Simulation summary

NaCl-type TmAs | OFR2 | enthalpy of formation -1.68 eV per atom [measured: formation enthalpy -72.8 kcal/mol (NaCl structure)]
Sr(NO3)2 (Pa-3) | AM05 | calculated bandgap energy 3.85 eV
PrNi₅ (P6/mmm, hexagonal) | DFT-PBEsol (remark: 4f moments left out) | net magnetization 0.23 Bohr magnetons per atom
zinc-blende InP (F-43m, cubic) | MACE-MPA-0 (a learned potential that was trained on PBE), at its own relaxed structure and not DFT's | enthalpy of formation -0.23 eV per atom [measured: formation enthalpy -88.7 kJ/mol (298 K)]
fcc Al | PBE0 | modulus of elasticity in shear (isotropic) 33.7 GPa | E_iso 89.2 GPa | Poisson's ratio (polycrystalline average) 0.323 | elastic stiffness constant C11 135 GPa | elastic stiffness constant C12 58.9 GPa | elastic stiffness constant C13 58.9 GPa [measured: shear modulus 27 GPa (291 K), Young's modulus 70 GPa (bulk), Poisson's ratio 0.33 (fcc), C11 106.8 GPa (fcc, 298 K), C12 60.41 GPa (single crystal, 298 K)]
rock-salt UO | r2SCANh | average volume per atom 14.6 Å^3/atom [measured: volume 14.89 Å³/atom (diffraction)]
Ru2MnGe (Fm-3m) | MS2 (remark: in its own antiferromagnetic order) | net magnetization 0.00 Bohr magnetons per atom
1:2 ordered perovskite Ba₃MgNb₂O₉ | r2SCAN+D3 | ion-clamped dielectric constant 4.50